Calculated properties

- monoclinic Hf4NbC2N3 (space group C2/m), neutral nitrogen vacancy (V_N) (next to 4 Hf and 2 Nb), 30-site supercell, all Δμ = 0 relative to the elemental phases: r2SCAN meta-GGA ΔEf 3.29 eV
- Ni3InSnSe2 (space group R-3m), Te substituting for Se, 1 in 8: DFT-LDA DOS near EF (about ±0.4 eV) 0.552 states/eV per atom
- monoclinic Sc2Zr3Ni2(1 1 0) surface (space group C2/m), 9.3-Å-thick slab: r2SCAN meta-GGA E_surf 1.73 J m⁻²
- cubic RuPdGaAl (space group F-43m): DFT (PBEsol) DOS near EF (about ±0.4 eV) 0.384 states/eV per atom, polycrystalline shear modulus in the Voigt-Reuss-Hill approximation 72.46 GPa, Hill Young's modulus EH 193.9 GPa, c11 256.5 GPa, c12 170.4 GPa, c44 102.7 GPa
- Mn2Co3Al (space group Cmmm), (100) surface, 7.9 Å film: HSE06 hybrid DFT workfunction 4.22 eV
- ZrSn2S2Se4, 2D slab: MS2 (remark: doubtful) E_vac − E_VBM 6.27 eV
- monoclinic Al2B2PSb2As (space group Cm): vdW-DF2 (remark: doubtful: it includes the strain energy of another functional's geometry) enthalpy of mixing ΔH_mix from the Cm end members Al2B2PAs3 and Al2B2PSb3 87.44 meV/atom
- tetragonal V2Sn(1 1 0) surface (space group I4/mmm), 4.6-Å-thick slab: r2SCAN meta-GGA E_surf 1.39 J m⁻²
- tetragonal LaW2Si2C (space group P4/mmm), bismuth at the silicon position (Bi_Si), on 1 of 8 sublattice sites: DFT (PBEsol) DOS near EF (about ±0.4 eV) 0.465 states/eV per atom
- monoclinic NbAs2(1 0 0) surface (space group C2/m), 16.3-Å-thick slab: r2SCAN meta-GGA E_surf 1.56 J m⁻²
- monoclinic Fe9Ge(0 1 0) surface (space group C2/m), 4.0-Å-thick slab: r2SCAN meta-GGA E_surf 2.28 J m⁻²
- Mg4NbPd5 (space group P4/mmm): DFT (PBEsol) cell volume per atom 15.5 Å3/atom
- cubic ordered Ba0.5Ca0.5Y2O4 (space group F-43m): WC computed electronic band gap 3.69 eV
- tetragonal La2Cu4AlSn3 (space group P-4m2), neutral aluminum antisite on the lanthanum site (Al_La), 30-site supercell, all Δμ = 0 relative to the elemental phases: MACE-MPA-0 (machine-learned potential) ΔEf 3.61 eV
- monoclinic ordered Mg0.5Cd0.5Se(0 1 0) surface (space group Cm), 8.5-Å-thick slab: HISS+SOC EA 3.62 eV
- orthorhombic Cu2HgGeSe2Te2(1 1 0) surface (space group Fmm2), 8.9-Å-thick slab: r2SCAN meta-GGA E_vac − E_VBM 4.90 eV
- cubic Nb2VW(1 1 0) surface (space group Fm-3m), 9.0-Å-thick slab: DFT (PBEsol) DOS near EF (about ±0.2 eV) 1.160 states/eV per atom
- monoclinic TiSn2TaSe6S2 (space group Pm): r²SCAN+D3(BJ) ρ 5.747 g/cm^3, mean nearest-neighbor separation 2.547 Å, a 6.043 Å, b-axis lattice constant 3.635 Å, c lattice constant 13.21 Å, conventional unit-cell parameter β 90.14 deg
- tetragonal HfNi2Si2 (space group I4/mmm), copper at the nickel position (Cu_Ni), x_Cu = 25%: r²SCAN+rVV10 DOS near EF (about ±0.4 eV) 0.412 states/eV per atom
- triclinic GaAl6P3As4 (space group P-1), neutral arsenic vacancy (V_As) (next to 4 Al and 2 Ga), calculated in a cell of 28 atoms: OFR2 DOS near EF (about ±0.4 eV) 0.230 states/eV per atom
- congolite (Fe3B7O13Cl), neutral boron vacancy (V_B) (site 3 of 3), 48-site supercell, all Δμ = 0 relative to the elemental phases: r²SCAN-L (remark: doubtful: it includes the strain energy of another functional's geometry) ΔEf 5.44 eV
- Zr3RuO (space group Cmcm), (110) surface, 6.3 Å film: DFT (PBEsol) E_surf 1.90 J m⁻²
- cubic Al5S8(0 0 1) surface (space group F-43m), 14.7-Å-thick slab: r²SCAN+D3(BJ)-ATM workfunction 6.26 eV
- rhombohedral IrNi2AgO6 (space group R3): DFT (PBEsol) (remark: doubtful) c44 21.72 GPa, polycrystalline Poisson's ratio ν (Hill average) 0.395
- monoclinic In2GaP2As (space group Cm): DFT (PBEsol) computed electronic band gap 0.38 eV
- monoclinic H3CuZnO3Cl (space group P2_1/m): PBEsol+U maximum site-projected spin moment 0.676 Bohr magnetons
- tetragonal perovskite SrHfO3, magnesium at the strontium position (Mg_Sr), on 1 of 6 sublattice sites: r²SCAN+D3(BJ)-ATM computed largest gap near EF 4.740 eV, computed occupied-unoccupied gap 4.740 eV [expt.: undoped SrHfO3 (cubic perovskite, Pm-3m): band gap 6.1 eV]
- orthorhombic Ca2Pd3Pt3Al4 (space group Cmmm): DFT (PBEsol) (remark: doubtful: the cell and its end members may not have kept one structure) enthalpy of mixing ΔH_mix from the P6/mmm end members CaPt3Al2 and CaPd3Al2 -9.301 meV/atom
- Sc2Hf2N3 (space group C2/m), (001) surface, 10.8 Å film: DFT-LDA computed electronic band gap 0.00 eV
- BiSbO4 (space group I41/a): PBEsol+U cell volume per atom 13.6 Å3/atom [expt.: BiSbO4 (C2/c): volume 12.86 Å³/atom (293 K, diffraction)]
- Sc3GaAl4N8 (space group Cm), neutral N vacancy (site 2 of 8), 32-atom cell: DD-r²SCANH (remark: doubtful: the run may have ended in a false, metastable or unconverged electronic or spin state) computed largest gap near EF 1.417 eV, net magnetic moment of the simulation cell (spin only) 0.000 Bohr magnetons, maximum site-projected spin moment 0.000 Bohr magnetons
- Ca4GeS5, (100)-cut slab, ca. 9 Å thick, in the ordered crystal's own setting, outermost Ca sites occupied by Cd: BLYP EA 3.64 eV